First-principles data

| Crystal | Space group | System | observed | Method | Atomic volume [Å^3/atom] |
|---|---|---|---|---|---|
| hexagonal RuIr | P$\bar{6}$m2, hexagonal | under biaxial strain of -1.2% in the (0001) plane | - | GGA-PBEsol | 13.5 |
| monoclinic NiCu$_3$ | C2/m, monoclinic | - | - | EAM (force field) | 11.7 |
| LiZnAuSn | F-43m | - | - | r²SCAN+D3(BJ) | 17.0 |
| trigonal WMoSe$_2$Te$_2$ | P3m1, trigonal | under biaxial strain of +1.5% in the (0001) plane | - | PET-MAD-S 1.6+D3(BJ) (machine-learned potential) | 23.3 |
| tetragonal In$_6$AlN$_7$ | I$\bar{4}$m2, tetragonal | - | - | PET-OMAD-S (machine-learned potential) | 14.7 |
| monoclinic W$_2$Re$_2$SeTe$_7$ | Pm, monoclinic | - | - | rev-vdW-DF2 | 25.2 |
| rock-salt ZrN | Fm-3m | - | volume 11.99 Å³/atom (diffraction) | GGA-PBEsol | 11.8 |
| rhombohedral KInS$_2$ | R$\bar{3}$m, rhombohedral | - | KInS2 (C2/c): volume 27.91 Å³/atom (diffraction) | GGA-PBEsol | 23.5 |
| WZ AlAs | - | - | AlAs (F-43m): volume 22.67 Å³/atom (diffraction) | PET-OMat-S+D3(BJ) (machine-learned potential) | 22.8 |
| MgZn2-type CaCd$_2$ | - | - | - | r²SCAN | 24.9 |
| hexagonal GaN | P6$_3$/mmc, hexagonal | - | GaN (P63mc): volume 11.52 Å³/atom (diffraction) | LDA | 15.3 |
| rhombohedral MgCdSe$_2$ | R3m, rhombohedral | - | - | PET-MAD-S 1.6 (machine-learned potential) | 27.5 |
| monoclinic Ga$_2$Al$_2$P$_3$As | Cm, monoclinic | uniaxial strain ε = +1.5% along [001] | - | GGA-PBE | 21.7 |
| orthorhombic Sn$_2$HfTiO$_6$ | Amm2, orthorhombic | uniaxial strain ε = -1.2% along [001] | - | GGA-PBEsol | 13.2 |
| monoclinic CdSnO$_3$ | Cm, monoclinic | under biaxial strain of -1% in the (100) plane | - | MACE-MPA-0 (machine-learned potential) | 13.0 |
| Mo3C2Si | P63/mmc | - | - | GGA-PBEsol | 11.8 |
| tetragonal Hg$_2$STe | P$\bar{4}$m2, tetragonal | under biaxial strain of +0.5% in the (001) plane | - | Stillinger-Weber (force field) | 29.2 |
| ZrTa2C3 | C2/m | - | - | MACE-MPA-0 (machine-learned potential) | 11.7 |
| hexagonal Na$_2$AlBC$_2$ | P$\bar{6}$m2, hexagonal | pressurized to 2 GPa | - | GGA-PBE | 12.4 |
| diamond-cubic Si | Fd-3m | at 8 GPa | Si (Fd-3m) at ambient pressure: volume 20.02 Å³/atom (298 K, diffraction) | GGA-PBEsol | 18.7 |
| tetragonal Zn$_6$STe$_5$ | P$\bar{4}$m2, tetragonal | - | - | PET-MAD-S 1.6 (machine-learned potential) | 26.9 |
| theta-TaN | P-6m2 | +1.5% biaxial strain in the (0001) plane | unstrained TaN (P-6m2): volume 10.78 Å³/atom (diffraction) | r²SCAN | 11.1 |
| cubic Rb$_3$Bi | Fm$\bar{3}$m, cubic | uniaxial strain ε = +0.75% along [111] | - | LDA | 41.3 |
| monoclinic Mg$_3$Cd$_3$Zn$_2$S$_8$ | C2/m, monoclinic | pressurized to 6 GPa | - | vdW-DF-cx | 17.2 |
| tetragonal Cs$_2$LiLaCl$_6$ | P4/mmm, tetragonal | under biaxial strain of -1% in the (001) plane | - | GGA-PBE | 31.9 |
| tetragonal CsSbNb$_2$O$_7$ | P4/mmm, tetragonal | - | - | GGA-PBEsol | 15.2 |
| hexagonal SrZrSe$_3$ | P6$_3$/mmc, hexagonal | pressurized to 2 GPa | - | PET-OMat-S (machine-learned potential) | 26.5 |
| orthorhombic SnSi$_5$ | Imm2, orthorhombic | pressurized to 2 GPa | - | LDA | 21.4 |
| Ca2NH | P-3m1 | - | Ca2NH (Fd-3m): volume 16.28 Å³/atom (293 K, diffraction) | GGA-PBEsol | 15.9 |
| orthorhombic NbWGe$_2$ | Pmmm, orthorhombic | pressurized to 3 GPa | - | revPBE | 16.6 |
| cubic CaZrO3 | Pm-3m | - | volume 12.99 Å³/atom (diffraction) | GGA-PBE | 14.1 |
| ZrSiS | P4/nmm | -0.8% biaxial strain in the (110) plane | unstrained ZrSiS (P4/nmm): volume 16.95 Å³/atom (diffraction) | GGA-PBEsol | 16.3 |